DFT results

[PET-OMAD-S (machine-learned potential)] alpha-quartz silicon(IV) oxide (#154): volume = 12.9 Å³ per atom; vs measured: volume = 12.58 Å³/atom (298 K, diffraction)
[HSE] ZrAuIn (F-43m): volume = 22.4 Å³ per atom
[SevenNet-0 (machine-learned potential)] GeTiO4 (#9), +2% biaxial strain in the (100) plane: volume = 22.2 Å³ per atom
[PET-OMat-S (machine-learned potential)] ZrSiC2 (#186), -1.5% biaxial strain in the (0001) plane: volume = 13.3 Å³ per atom
[GGA-PBEsol] AlB4N5 (I-4m2), -2% uniaxial strain along [110]: volume = 6.6 Å³ per atom
[GGA-PBEsol] BaSb2Al2O7 (R32), +2.4% uniaxial strain along [11-20]: volume = 17.2 Å³ per atom
[PET-OMat-S (machine-learned potential)] CeCuGe (#194), +1.6% biaxial strain in the (0001) plane: volume = 20.8 Å³ per atom; vs measured: unstrained CeCuGe (P63/mmc): volume = 20.97 Å³/atom (diffraction)
[PET-OMat-S (machine-learned potential)] HfTa3Si2 (#42): volume = 16.7 Å³ per atom
[HSE] cubic perovskite SrFeO3 (Pm-3m), -1.5% biaxial strain in the (110) plane: volume = 11.1 Å³ per atom
[MACE-MPA-0 (machine-learned potential)] GaAl4PSb4 (#160), +2% biaxial strain in the (0001) plane: volume = 28.6 Å³ per atom
[GGA-PBEsol] Na2TaNbO6 (#44): volume = 12.3 Å³ per atom
[vdW-DF2] MgZn3O4 (#115), +3% biaxial strain in the (001) plane: volume = 13.0 Å³ per atom
[vdW-DF2] Ni5InP (#123): volume = 13.6 Å³ per atom
[HISS+SOC] ZrPd2Au (I4/mmm), at 20 GPa: volume = 15.2 Å³ per atom
[HSE06+D3(BJ)] MgThI6 (#162): volume = 39.9 Å³ per atom
[GGA-PBEsol] B3AlP3As (#38): volume = 14.2 Å³ per atom